compound; space group; system; theory; remark; result; experimental value
mercury iodide HgI2; C2/m; lattice parameters set to CdI2 values; GW (G₀W₀@r2SCAN); -; calculated E_g^dir 2.157 eV; unstrained HgI2 (tetragonal, P42/nmc): band gap 2.13 eV (300 K, direct)
ReB2; P63/mmc; -; MS-PBEl; -; D(E) averaged from about 0.4 eV below to about 0.4 eV above E_F 0.364 states/eV per atom; -
2H-CuScO2; P6_3/mmc; -; HSE; -; V/N 12.9 Å³/atom; volume 12.74 Å³/atom (290 K, diffraction)
TiSi; P4/mmm; -; GGA-PBEsol; doubtful: the cell is unstable against strain in DFT; "C11 267.6 GPa; C12 50.55 GPa; C13 108.2 GPa; C33 271.7 GPa; C44 91.32 GPa"; -
Hf3Pd2Al3; P-62m; -; GGA-PBEsol; -; D(E) averaged from about 0.2 eV below to about 0.2 eV above E_F 0.552 states/eV per atom; -
NiSr2O3I; P4/nmm; -; r2SCAN+rVV10; -; net magnetization 0.15 μB/atom; -
Mo3Ga2 intermetallic; P4/mbm; -; r²SCAN; -; "density 9.369 g/cm3; ⟨d_NN⟩ 2.525 Å; unit-cell edge length a 6.723 Å; cell length c 3.351 Å; ⟨d⟩ from the Ga site to its 9 NNs 2.596 Å"; -
potassium calcium mercury antimonide KCaHgSb; P-43m; lattice parameters set to KBaHgSb values; r²SCAN; -; "Hill-averaged Poisson ratio 0.176; longitudinal wave speed c_L in a polycrystal 2.405 km s⁻¹; transverse acoustic velocity v_T in polycrystalline form 1.508 km s⁻¹; Debye temperature (elastic) 149.1 K"; -